First-principles data

Crystal & Space group & Case & measured & Method & Remark & Calculated electronic band gap [eV] \\
\hline
ErH3O3(0001) surface & P6_3/m & 5.2 Å film & - & r²SCAN & not the ground state; doubtful: the run may have ended in a false, metastable or unconverged electronic or spin state & 0.00 \\
YScInAl & F-43m & (110) surface, 5.0 Å film & - & HSE & - & 0.00 \\
ordered Ba1.5Ca0.5Ag2SeTeF2 & I4mm & - & - & HSE & - & 1.95 \\
Ta5Mo4Co & - & (110) film, about 9 Å thick, with Ni for the outermost Co & - & HSE & - & 0.00 \\
MgAg2GeO4(100) surface & I-4 & 7.5 Å film & - & LDA & - & 0.71 \\
CsMnBr3 & P63/mmc & - & - & HSE & not the ground state & 3.54 \\
V5Cr & P63/mmc & (10-10) surface, 12.8 Å film & - & LDA & - & 0.00 \\
Na2MoCl5F & Cm & - & - & PBEsol+DMFT & - & 0.00 \\
HfTi2MoN4(11-20) surface & P-3m1 & 5.9 Å film & - & HSE & - & 0.00 \\
Fe2CoPt2Ni & P4mm & - & - & HSE & - & 0.00 \\
terbium dodecaboride & Fm-3m & - & band gap = 0 eV (UB12 type, metallic, no gap) & HISS & - & 0.00 \\
1T-niobium ditelluride & - & - & NbTe2 (C2/m): band gap = 0 eV (a metal, no gap) & HISS & - & 0.00 \\
TaMnCo2(110) surface & Fm-3m & 4.2 Å film & - & PBEsol+DMFT & - & 0.00 \\
Ti3VO8 & C222 & - & - & HSE & - & 2.36 \\
Sr2IrO3 & - & thin (100)-oriented layer, about 7 Å thick (on the ordered crystal's own axes), with Cu for the outermost Ir & - & HSE & - & 0.00 \\
Pt3Ag7(110) surface & Pmm2 & 6.9 Å film & - & HSE & - & 0.00 \\